Calculated properties

Q: What does rSCAN give for Tl2GeClBr3 (space group Immm)?
A: The volume is 33.1 Å³/atom.

Task: estimate the r²SCAN+rVV10 result for C2H2Cl4 (space group P21/c) (at 1.5 GPa).
Answer: volume 15.8 Å³/atom

Q: What does HSE give for the radium platinum chloride RaPtCl6 (space group R-3m)?
A: The volume is 27.7 Å³/atom.

Task: estimate the r²SCAN-L result for ThSi2-type yttrium disilicide.
Answer: volume 19.1 Å³/atom
As measured, YSi2 (P6/mmm) has a volume of 17.71 Å³/atom (diffraction).

Task: estimate the r²SCAN result for FeIr3Ni2 intermetallic (space group Cmmm).
Answer: volume 12.7 Å³/atom

Task: estimate the GGA-PBEsol result for La2IrRu2Ni intermetallic (space group C2/m).
Answer: volume 17.7 Å³/atom

Q: What does BLYP give for CdAl7 intermetallic (space group Fm-3m)?
A: The volume is 18.9 Å³/atom.

Q: What does r²SCAN give for Cu3AgAl3 intermetallic (space group P1) (P1 site ordering, fraction of unlike pairs = 50%)?
A: The volume is 13.7 Å³/atom.